Computed values

When B2 KCl (space group Pm-3m) is calculated with PBE+D4, the atomic volume is 27.3 A^3/atom. In the lab, KCl (Fm-3m) shows a volume of 31.15 Å³/atom (diffraction).